Computed values

[DFT (r2SCAN)] Al5P2AsSb2 (Imm2), at 6 GPa (remark: doubtful): conduction-band effective mass = 0.46 m0
[DFT (r2SCAN)] YGe2 (I4/mmm, no. 139): cell volume per atom = 21.0 Å^3/atom
[hybrid DFT (HSE06)] n = 2 Ruddlesden–Popper Ba3Hf2S7, +1.2% shear strain between [110] and [001]: calculated lowest direct bandgap = 1.780 eV, total energy per atom referenced to zero strain = 0.319 meV/atom, shear stress τ = 0.322 GPa
[DFT-PBEsol] Hf2Ir2Co2InPb (P-4m2, no. 115), on the lattice of Hf2Ir2Co2InGa: calculated bandgap = 0.00 eV
[DFT-PBEsol] Ir3CuAl4 (I4/mmm, no. 139), I4/mmm order with 42% unlike pairs: formation energy from the elements = -0.75 eV atom⁻¹
[hybrid DFT (HSE06)] N-niobium pentoxide (remark: doubtful: the result may have an error that comes from the set-up or the analysis): longest O–neighbour distance in the first coordination sphere = 2.007 Å
[hybrid DFT (HSE06)] Y2SnC (P63/mmc), -2.4% uniaxial strain along [11-20]: cell volume per atom = 22.1 Å^3/atom
[HLE16] HfZr2S3Se3 (Cm), +1.6% biaxial strain in the (001) plane, other dimensions held: calculated lowest direct bandgap = 1.216 eV
[DFT (r2SCAN)] gallium tantalate (P21212, no. 18): calculated bandgap = 3.24 eV; vs experiment: GaTaO4 (P2/c): band gap 4.61 eV (powder, diffuse reflectance)
[TM] Ba2Ag6In (P-3m1, no. 164): cell volume per atom = 24.0 Å^3/atom
[DFT (r2SCAN)] LaTlInAsSe4 (P2/m, no. 10): cell volume per atom = 29.0 Å^3/atom
[r2SCANh] ordered Zn0.2Cd0.2Hg0.6S0.4Te0.6 (Pm, no. 6), +1% biaxial strain in the (001) plane: calculated bandgap = 0.21 eV